Sc2O2S (P63/mmc): calculated and measured properties

Volume: expt.: 13.43 Å³/atom (diffraction) | calculated: r²SCAN+rVV10 13.42 Å³/atom; r²SCAN+D4 13.4 Å³/atom; r²SCAN 13.52 Å³/atom; rev-vdW-DF2 13.47 Å³/atom; PET-OMat-S+D3(BJ) (machine-learned potential) 13.4 Å³/atom; GGA-PBE 13.7 Å³/atom; HSE 13.45 Å³/atom; PET-OMAD-S (machine-learned potential) 13.25 Å³/atom; GGA-PBEsol 13.29 Å³/atom
Lattice constant c: expt.: 12.519 Å | calculated: GGA-PBEsol 12.46 Å; r²SCAN 12.57 Å
Lattice constant a: expt.: 3.52 Å; 3.52 Å (diffraction); 3.527 Å (hexagonal) | calculated: GGA-PBEsol 3.509 Å; r²SCAN 3.537 Å